Computed values

Calculations on HfZr3Sn2As2 (#156) with DFT-PBEsol yield a calculated band-gap energy of 0.00 eV.
Calculations on MgHg3STe3 (#160) with PET-OMat-S (machine-learned potential) (remark: without LO-TO splitting) yield an ω_max(Γ) of 256 cm-1.
With DFT-r2SCAN, we obtain for RbKNaP (#186) a ρ of 2.306 g/cm3, a mean NN distance of 3.256 Å, a lattice parameter a of 5.244 Å, a cell length c of 10.79 Å and an avg. NN distance at the P site (3 neighbors) of 3.028 Å.
Calculations on La3TiO4Cl5 (#62) (ε_biax = -3% in the (100) plane) with DFT-PBEsol yield a calculated lowest direct bandgap of 3.528 eV.
With DFT-PBEsol, we obtain for CaMg2Ge2 (I4/mmm) (on the lattice of BaMg2Ge2) a mean NN distance of 2.833 Å and an avg. NN distance at the Ca site (16 neighbors) of 3.580 Å.
Calculations on K2NiF4-type La2NiO4 (uniaxial strain ∥ [001]: +1.5%) with DFT-PBEsol (remark: not the ground state) yield a mean density of states in a window of roughly ±0.2 eV centred on EF of 0.282 states/eV per atom, a near-EF spin polarization of -65.16 % and a largest on-site spin moment of 0.310 μ_B. As measured, unstrained La2NiO4 (P42/ncm) has an ordered moment of 1.7 μB (for Ni, roughly).
With MEAM (force field), we obtain for Fe7Al (#139) a V/N of 11.9 Å³ per atom.
With HSE06+BSE, we obtain for Sr2HfZrF12 (#21) (using the Ba2HfZrF12 cell parameters) a lowest direct exciton binding energy of 2.620 eV, a lowest bright exciton energy of 6.483 eV and a refractive index at λ = 589 nm from the Bethe–Salpeter equation of 1.589.
With PET-OMat-S (machine-learned potential), we obtain for LaYCo (Immm) a frequency of the lowest Γ-point optical mode (negative values denote imaginary frequencies) of 38.49 cm-1.
Calculations on VSi (P213) with rMS-RPBEl yield a V/N of 13.2 Å³ per atom.
With DFT (LDA), we obtain for Ba5P2OSe (#123) a calculated lowest direct bandgap of 0.538 eV.
Calculations on Fe6GaCd (P4/mmm) with DFT-PBEsol yield a frequency of the lowest Γ-point optical mode (negative values denote imaginary frequencies) of 123.9 cm-1.
With MACE-MPA-0 (machine-learned potential), we obtain for AlB2-type CrB2 (P6/mmm) (+1% biaxial strain in the (0001) plane) an E_strained − E_unstrained of 3.167 meV/atom and an average of the two in-plane principal stresses (tension taken as positive) of 6.709 GPa.
With DFT-PBEsol, we obtain for CoPt4Zn (#123) a mean density of states in a window of roughly ±0.2 eV centred on EF of 0.740 states/eV per atom, a near-EF spin polarization of -37.52 %, a largest on-site spin moment of 1.950 μ_B, a mL (most magnetic element) of 0.049 μ_B, a polycrystalline shear modulus in the Voigt-Reuss-Hill approximation of 94.03 GPa and a Young's modulus (Voigt–Reuss–Hill average) of 250.3 GPa.
Calculations on Mn3GaVSe8 (#160) ((0001) biaxial strain, ε∥ = +1%, ε⊥ = 0) with MACE-MPA-0 (machine-learned potential) yield an E_strained − E_unstrained of 1.204 meV/atom and an average of the two in-plane principal stresses (tension taken as positive) of 0.879 GPa.
Calculations on Mn2GaS4 (#227) with DFT-r2SCAN (remark: not the ground state) yield a ρ of 3.838 g/cm3, a mean NN distance of 2.362 Å, a lattice parameter a of 10.21 Å and an avg. NN distance at the Mn site (6 neighbors) of 2.499 Å.
Calculations on CdGaSbS (#160) ((11-20) biaxial strain, ε∥ = +3%, ε⊥ = 0) with DFT-r2SCAN yield an E_strained − E_unstrained of 18.37 meV/atom and an average of the two in-plane principal stresses (tension taken as positive) of 3.554 GPa.
With PET-OMat-S (machine-learned potential), we obtain for Ti2Al3Ru3 (#166) an elastic stiffness c44 of 58.02 GPa, a Poisson's ratio (Voigt–Reuss–Hill average) of 0.303, an isotropic aggregate VP of 6.053 km/s, a transverse acoustic velocity vT in polycrystalline form of 3.216 km/s and a θD^el of 434.6 K.
Calculations on LaGeBi2 (#123) with DFT-PBEsol (remark: doubtful) yield a mean density of states in a window of roughly ±0.2 eV centred on EF of 0.650 states/eV per atom and a ⟨vF⟩ of 6.483 10⁵ m/s.
With DFT-PBEsol, we obtain for NaLi2Ba3SbBi2 (#8) a hole effective mass mh* harmonically averaged over directions of 0.174 mₑ and an energy relative to the ordered Amm2 structure of 3.538 meV/atom.
Calculations on C16H4Br4N4 (#2) with MVS (remark: doubtful) yield a conduction-band effective mass of 3.23 mₑ.
With HSE06+D3(BJ), we obtain for α-selenium dioxide (at a pressure of 4.5 GPa) a lowest photon energy hν with α ≥ 10 μm⁻¹ of 5.325 eV, a 589 nm reflectivity of 12.61 %, an index of refraction at 589 nm of 2.101, an extinction coefficient at 589 nm of 0.000, an index of refraction at 193 nm of 2.976 and an extinction coefficient at 193 nm of 1.114. As measured, SeO2 (P42/mbc) at ambient pressure has a refractive index of 1.76 (at 589 nm).
Calculations on CaAu4In2 (I4/mmm) (-3% biaxial strain in the (100) plane, other dimensions held) with DFT-HSE06 yield a mean density of states in a window of roughly ±0.2 eV centred on EF of 0.256 states/eV per atom.
Calculations on Pd7Au2 (#162) with LDA (VWN) yield a mean density of states in a window of roughly ±0.2 eV centred on EF of 1.605 states/eV per atom.
With DFT-r2SCAN, we obtain for Y2Pt6B (#225) (using the Sc2Pt6B cell parameters) a mean density of states in a window of roughly ±0.2 eV centred on EF of 0.618 states/eV per atom, an elastic stiffness c11 of 301.5 GPa, an elastic stiffness c12 of 250.3 GPa and an elastic stiffness c44 of -84.26 GPa.
With MACE-MPA-0 (machine-learned potential), we obtain for CrAu2Ni (#119) (uniaxially strained by -3.6% along [110], zero transverse strain) an E_strained − E_unstrained of 16.11 meV/atom and an applied uniaxial stress (σ > 0 for tension) of -9.994 GPa.
Calculations on Ge2H6Zn (#14) with PET-OMAD-S+D3(BJ) (machine-learned potential) yield a V/N of 11.5 Å³ per atom.
With DFT-HSE06, we obtain for Nb6Cr5Ni (Immm) a V/N of 14.5 Å³ per atom.
Calculations on C8H6N2O2S4 (#2) (at a pressure of 1 GPa) with optB86b-vdW yield a hole effective mass mh* harmonically averaged over directions of 0.740 mₑ.
With DFT-r2SCAN, we obtain for Na2HgSnS2Te2 (#42) (uniaxial strain ∥ [001]: +1.5%) a calculated band-gap energy of 0.21 eV.
With DFT-PBEsol, we obtain for orthorhombic CaVO3 (#62) a mean density of states in a window of roughly ±0.4 eV centred on EF of 0.369 states/eV per atom, a near-EF spin polarization of 12.99 % and a largest on-site spin moment of 0.187 μ_B.
With PET-MAD-S 1.6 (machine-learned potential), we obtain for Sn2GeSi (R3m) a bulk modulus B0 of 53 GPa.